Computed values

In the lab, KTaO3 (Pm-3m) shows a smallest direct gap of 4.35 eV (single crystal, spectroscopic ellipsometry). Within r2SCANh, KTaO3 in Pm-3m (on the r2SCAN structure) is found to have a calculated direct gap Eg^dir of 4.05 eV.

Measurements on K2O (Fm-3m) find a volume of 22.22 Å³/atom (diffraction). antifluorite K2O was studied in SCAN, where its atomic volume equals 21.2 Å³/atom.

Experimentally, LiBO2 (P21/c) has a = 5.853, b = 4.346 Å (monoclinic, infinite BO2 chains, single crystal, P2_1/c setting, single-crystal XRD, on the paper's own axes). Within BLYP, α-LiBO2 is found to have a unit-cell parameter a of 5.675 angstrom, a unit cell dimension b of 4.418 angstrom, a lattice parameter c of 6.799 angstrom and a lattice angle β of 108.93 deg.

orthorhombic CuGeO3 was studied in HSEsol (remark: of the electrons alone, at long wavelengths), where its optical refractive index equals 1.84 and its double refraction equals 0.170.

As measured, SbTeI (C2/m) has a = 13.698, b = 4.229, c = 9.191 Å (monoclinic, single crystal, single-crystal XRD, on the paper's own axes). Within r²SCAN, monoclinic SbTeI in C2/m, monoclinic is found to have a unit-cell parameter a of 14.339 angstrom, a unit cell dimension b of 4.289 angstrom, a lattice parameter c of 9.625 angstrom and a lattice angle β of 130.00 deg.

orthorhombic perovskite HfSrO3 in Pnma, orthorhombic was studied in vdW-DF-cx, where its atomic volume equals 13.6 Å³/atom.

Measurements on VAgRb2S4 (Fddd) find a = 5.82, b = 13.359, c = 23.184 Å (diffraction, on the paper's own axes). Within PBE0, orthorhombic VAgRb2S4 in Fddd, orthorhombic is found to have a unit-cell parameter a of 5.855 angstrom, a unit cell dimension b of 13.583 angstrom and a lattice parameter c of 23.476 angstrom.

When Al20V2La (Fd-3m) is measured, the volume is 16.99 Å³/atom (diffraction). cubic Al20V2La in Fd-3m, cubic was studied in r²SCAN, where its atomic volume equals 16.5 Å³/atom.

Experimentally, YCl3 (C2/m) has a formation enthalpy of -234.8 kcal/mol (298 K, solution calorimetry). monoclinic YCl3 in C2/m, monoclinic (r2SCAN+rVV10 optimized structure) was studied in RPA, where its heat of formation equals -2.59 eV per atom.

Within revPBE, Magnéli phase V5O9 in P-1, triclinic is found to have a spin magnetic moment of V of 1.28 Bohr magnetons.

As measured, TiB2 (P6/mmm) has a formation enthalpy of -323.9 kJ/mol. AlB2-type TiB2 was studied in HSEsol, where its heat of formation equals -1.20 eV per atom.

Experiment gives MgF2 (P42/mnm) a formation enthalpy of -1124.2 kJ/mol (sellaite, 298.15 K). Within PBE+D3, rutile MgF2 in P4_2/mnm, tetragonal is found to have a heat of formation of -3.56 eV per atom.

Measurements on NaH (Fm-3m) find a = 4.89 Å (rock salt). B1 NaH was studied in rev-vdW-DF2, where its unit-cell parameter a equals 4.811 angstrom.

Experimentally, SnZnCu2Se4 (I-42m) has a = 5.692 Å (polycrystal, powder X-ray diffraction). Within r²SCAN, stannite-type SnZnCu2Se4 is found to have a unit-cell parameter a of 5.692 angstrom and a lattice parameter c of 11.422 angstrom.

orthorhombic PbFeO4B in Pnma, orthorhombic was studied in optB86b-vdW (remark: in its own antiferromagnetic order), where its total magnetic moment per atom equals 0.00 μB per atom.

Experiment gives Fe2SiO4 (Pnma) a formation enthalpy of -343.7 kcal/mol (298 K). Fe2SiO4 in Pnma was studied in PBEsol, where its heat of formation equals -1.66 eV per atom.

Within r2SCAN+D3, C14 Os2Y in P6_3/mmc, hexagonal is found to have a spin magnetic moment of Os of 0.00 Bohr magnetons.

In the lab, UN (Fm-3m) shows a formation enthalpy of -1.527 eV/atom (298 K). rock-salt UN was studied in PBEsol, where its heat of formation equals -1.38 eV per atom.

As measured, In2Ag2GeSe6 (Cc) has a = 12.692, b = 7.492, c = 12.644 Å (on the paper's own axes). Within revTPSS, monoclinic In2Ag2GeSe6 in Cc, monoclinic is found to have a unit-cell parameter a of 12.714 angstrom, a unit cell dimension b of 7.608 angstrom, a lattice parameter c of 12.677 angstrom and a lattice angle β of 109.84 deg.

T′-CuNd2O4 in I4/mmm, tetragonal was studied in PBE0 (remark: the highest polar mode's), where its zone-center transverse-optic mode frequency ωTO equals 521 cm⁻¹.

triclinic FeGeO6H6 in P1, triclinic was studied in BLYP, where its total magnetic moment per atom equals 0.29 μB per atom.

Measurements on ErSi (Cmcm) find a volume of 20.52 Å³/atom (diffraction). ErSi in Cmcm was studied in LDA, where its atomic volume equals 19.8 Å³/atom.

Within BLYP, cubic BiAgCs2Br6 in Fm-3m, cubic (remark: the highest of several) is found to have a longitudinal optical phonon frequency at the Γ point of 149 cm⁻¹.

Within HSE06, SrIn2O4 in Pnma is found to have a heat of formation of -2.02 eV per atom.